Simulation summary

BaScSb (I4/mmm) was studied in r²SCAN+rVV10, where its volume equals 33 Å³ per atom.
Within r2SCAN, Mg2Zr (P63/mmc) is found to have a volume of 22 Å³ per atom.
Tm5Pd2Sb (I4/mcm) was studied in r2SCAN, where its volume equals 24 Å³ per atom.
LuNbN2 (P63/mmc) was studied in PBE, where its volume equals 12 Å³ per atom.
Ti2Ta3AlC4 (P-6m2) was studied in r2SCAN, where its volume equals 12 Å³ per atom.
Within PBEsol, Ca2SbBr (Fm-3m) is found to have a volume of 27 Å³ per atom.
Within r²SCAN+rVV10, Rb2SnO2 (P21/c) is found to have a volume of 24 Å³ per atom. In experiments on Rb2SnO2 (P212121), the volume is 24.10 Å³/atom (diffraction).
CaIr (Pm-3m) was studied in PBE, where its volume equals 20 Å³ per atom.